First-principles data

At the HSE06 level, the NiPdSb (110) surface [F-43m] (6.2 Å thick) shows a work function Φ of 4.7 eV.
According to BEEF-vdW, a neutral interstitial boron atom in NiSi4Ti [C2/m] (supercell size: 36 atoms) has an electronic DOS in a window of about ±0.4 eV centered on the Fermi energy of 0.344 states/eV per atom.
At the HSE12s level, the AuCaSr2 (010) surface [Pnma] (5.2 Å thick) shows a work function Φ of 2.4 eV.
At the CHGNet 0.3.0 (machine-learned potential) level, MnPt3 [P6_3/mmc] shows a volume per atom of 15 Å3/atom. Experiment gives MnPt3 (Pm-3m) a volume of 14.80 Å³/atom (diffraction).
According to r2SCAN, Ag3Pd4 [C2/m] has a lattice parameter a of 4.910 Å, a b-axis length of 19.74 Å, a c-axis length of 2.794 Å, a crystal density of 11.18 g/cm3, an average nearest-neighbor distance ⟨d_NN⟩ of 2.792 Å and a mean nearest-neighbour (NN) distance of silver for a coordination number of 12 of 2.824 Å.
According to r2SCAN, Cr substituting for W in W2C [P-31m] (1 in 18) has a substitutional energy of 0.2 eV.
At the PBEsol level, the Cd4HgS4Te (100) surface [Imm2] (6.4 Å thick) shows a γ_surf of 0.4 J/m2.
According to r2SCAN, the (100) surface of CdHg4Se4Te [I-4m2] (8.8 Å film) has a CBM depth below vacuum of 4.6 eV.
According to r2SCAN, the (010) surface of MgBe2Se3 [Cc] (17.3 Å film) has a theoretical E_g^dir of 3.345 eV.
According to BEEF-vdW, Hf3Pt [Pm-3n] has an electronic DOS in a window of about ±0.4 eV centered on the Fermi energy of 1.100 states/eV per atom.
According to PET-OMat-S (machine-learned potential), Sn substituting for In in TiAgZnIn [P4mm] (1 in 8) has a substitutional energy of 0.1 eV.
According to HSE06, the Cu2GaPtSc4 (10-10) surface [R-3m] (4.0 Å thick) (remark: doubtful: it includes the strain energy of another functional's geometry) has a γ_surf of 1.5 J/m2.
According to PBEsol, IrMn5 [P-62m] (remark: without LO-TO splitting) has a highest phonon wavenumber at q = 0 (without LO–TO splitting) of 297 cm-1.
At the r2SCAN level, the PtSSn (100) surface [Pca2_1] (12.2 Å thick) shows a γ_surf of 1.1 J/m2.
According to r2SCAN+SOC, platinum [I4/mmm] has an electronic DOS in a window of about ±0.2 eV centered on the Fermi energy of 1.071 states/eV per atom and an average electron speed at the Fermi level of 6.284 10⁵ m/s.
At the BLYP level, SrMnIrP2 [I-4m2] shows an electronic DOS in a window of about ±0.2 eV centered on the Fermi energy of 0.524 states/eV per atom.